{"compound": "ordered Cd0.2Zn0.8O", "space_group": "Immm", "method": "PBEsol", "cell volume per atom [A^3/atom]": 10.5}
{"compound": "CuZr", "space_group": "Pm-3m", "system": "+4.5% uniaxial strain along [111]", "method": "MACE-MPA-0 (machine-learned potential)", "cell volume per atom [A^3/atom]": 17.8}
{"compound": "C14H8Fe2N6O4S4", "space_group": "P-1", "system": "at 2 GPa", "measured": "C14H8Fe2N6O4S4 (P-1) at ambient pressure: volume 12.81 Å³/atom (273 K, diffraction)", "method": "rVV10", "cell volume per atom [A^3/atom]": 11.3}
{"compound": "C3Si2", "space_group": "Imm2", "method": "GFN1-xTB (tight binding)", "cell volume per atom [A^3/atom]": 10.5}